| Formula | Symmetry | System | lab value | Method | Remark | Result |
|---|---|---|---|---|---|---|
| hcp magnesium | - | +3% (0001) biaxial strain | unstrained Mg (P63/mmc): volume = 23.79 Å³/atom (diffraction) | r²SCAN | doubtful: the k-mesh, or the interpolation on it, may be too coarse | atomic volume 23.6 Å³/atom |
| BaNiO3 | P63mc | +2.25% biaxial strain in the (0001) plane, other dimensions held | - | BEEF-vdW | - | E_strained − E_unstrained 6.877 meV per atom; half-trace of the in-plane stress tensor (compression negative) 3.694 GPa |
| tetradymite-type Bi2SeTe2 | - | uniaxial ε_[11-20] = +4.5%, ε⊥ = 0 | - | GFN1-xTB (tight binding) | - | E_strained − E_unstrained 13.74 meV per atom; uniaxial stress (tension positive) 3.186 GPa |
| CrO6RaSe | P312 | under 6 GPa pressure | - | r²SCAN | - | computed band gap Eg 0.00 eV |
| LiLuS2 | R-3m | -3% (0001) biaxial strain | - | DFT-LDA | - | directional harmonic mean hole mass ⟨1/mh*⟩⁻¹ 0.484 m0; E_strained − E_unstrained 17.88 meV per atom; half-trace of the in-plane stress tensor (compression negative) -5.167 GPa |
| YNiGeSi | Cmcm | - | - | PET-OMat-S (machine-learned potential) | - | atomic volume 17.0 Å³/atom |
| PdF2-type nickel fluoride | Pa-3 | up-up-down-down spin configuration | NiF2 (P42/mnm): band gap = 9.0 eV | r2SCAN+rVV10 | - | computed band gap Eg 2.92 eV |
| CSe4Y5 | I4/m | - | - | GGA-PBEsol | - | atomic volume 21.8 Å³/atom |